Crystal	Symmetry	System	Theory	Remark	Result	experimental value
CaIrPd	No. 74	-	GGA-PBEsol	-	longitudinal sound speed in the polycrystalline material 4.681 km/s; transverse elastic wave velocity in the polycrystal 2.474 km/s; ΘD (elastic) 315.1 K	-
Li2CaGeSe2S2	No. 42	-	HSE06	-	calculated minimum direct energy gap 2.655 eV	-
glaserite-type K3NaMo2O8	No. 164	-	r²SCAN	doubtful	direction-averaged hole mass mh (harmonic mean) 3.293 m_e	-
CsNbBr6	No. 166	on the lattice of CsNbCl6	r²SCAN	-	ε(0) 12.6	-
Ti3In	I4/mmm	-	HISS	-	cell volume per atom 17.8 Å3/atom	-
MoAlO4	Cmmm	-	PBEsol+SOC	-	DOS within ~0.2 eV of EF 0.237 states/eV per atom	-
SnSTe	No. 186	+1% uniaxial strain along [1-100]	HSE06+D3(BJ)	-	lowest optical phonon frequency at Γ (imaginary shown as negative) 31.47 cm-1	-
In3AlSb2As2	No. 160	-	LDA	-	DOS within ~0.2 eV of EF 0.042 states/eV per atom	-
GaTaO4	No. 216	-	r²SCAN	-	ε(0) 3.8	-
Co2NiAl3	No. 12	-	BEEF-vdW	-	formation energy per atom -0.43 eV per atom	-
CsKPb2O3	No. 5	-	r²SCAN	-	direction-averaged hole mass mh (harmonic mean) 0.395 m_e; Γ-point frequency of the computational cell's topmost phonon branch 587.5 cm-1; energy of mixing ΔE_mix (reference states: K2Pb2O3 and Cs2Pb2O3, both in space group I213) 17.28 meV atom⁻¹	-
ZrAl2Ga	No. 139	-	LDA	without LO-TO splitting	top zone-centre optical mode 301 cm-1	-
Ti2Mg	Cmcm	-	PET-MAD-S 1.6 (machine-learned potential)	-	lowest optical phonon frequency at Γ (imaginary shown as negative) 84.45 cm-1	-
In5As4Sb	R3m	-	GGA-PBEsol	-	cell volume per atom 29.4 Å3/atom	-
ScPdGa	No. 187	-	HSE06	-	lowest optical phonon frequency at Γ (imaginary shown as negative) 105.2 cm-1	-
SnGe	No. 53	+2% uniaxial strain along [010]	r²SCAN	-	calculated band-gap energy 0.00 eV	-
GdGa3O6	C2/m	-	GGA-PBEsol	-	cell volume per atom 12.5 Å3/atom	-
TiNi2In	No. 225	-	MACE-MPA-0 (machine-learned potential)	-	formation energy per atom -0.34 eV per atom	formation enthalpy -114 kJ/mol, or -0.295 eV per atom (by high-temperature direct reaction calorimetry)
YZr5Al4	No. 123	-	PET-OMat-S (machine-learned potential)	-	compression modulus 86 GPa	-
In4Sb3P	Cm	+2% uniaxial strain along [001]	HISS	-	calculated minimum direct energy gap 0.274 eV; strain energy 3.376 meV atom⁻¹; uniaxial stress (tension positive) 1.625 GPa	-
NiAu3	P4/mmm	-	GGA-PBEsol	-	room-temperature resistivity 3.2 μΩ-cm	-
Y2CuZnSb2O2	No. 115	-	HSE06	-	DOS within ~0.2 eV of EF 0.126 states/eV per atom	-
TiTaC	No. 109	-	r²SCAN	-	cell volume per atom 13.4 Å3/atom	-
tetragonal Nb4N3	-	-	OFR2	-	DOS within ~0.2 eV of EF 0.391 states/eV per atom	-